| Compound | Symmetry | Case | Functional | Calculated energy band gap [eV] | measured |
|---|---|---|---|---|---|
| molybdenum iron phosphide MoFeP | Pnma, No. 62 | - | HSE | 0.00 | - |
| lead iodide PbI₂ | P4/nmm, No. 129 | - | HSE | 2.33 | PbI2 (P-3m1): band gap 2.55 eV (a direct gap, at about 4 K, from the exciton series) |
| Mg₂ZnPN | P4/mmm, No. 123 | - | HSE | 0.97 | - |
| rhodium indium nitride Rh₃InN | Pm3̄m, No. 221 | - | r²SCAN | 0.00 | - |
| NaYP2O7 | P21 | - | HSE | 7.27 | - |
| BaReN3 | R3m | - | r²SCAN | 1.18 | - |
| CdI2-type MgI₂ | P3̄m1, No. 164 | - | HSE | 4.46 | - |
| TeO₂ | P2₁/c, No. 14 | - | HSE | 4.11 | TeO2 (amorphous): optical gap 3.44 eV |
| Rb2K2BeAs2 | R-3m | - | r²SCAN | 1.14 | - |
| In₂Te₂S | Imm2, No. 44 | - | HSE | 1.93 | - |
| Zr-Nb-Ga compound ZrNb₅Ga₂ | P4̄m2, No. 115 | - | r²SCAN | 0.00 | - |
| rock-salt HfN | Fm-3m | - | r2SCAN+rVV10 | 0.00 | band gap 0 eV (a metal, no gap) |
| K-Cd-Sn compound K₂CdSn | Cmcm, No. 63 | start: r²SCAN | GW (G0W0@r2SCAN) | 0.41 | - |
| LaHO | F4̄3m, No. 216 | - | HSE | 4.77 | - |
| WMo₂Se₄S₂ | P3m1, No. 156 | - | HSE | 1.07 | - |
| lutetium yttrium sulfide LuYS₃ | Cmcm, No. 63 | - | HSE | 1.57 | - |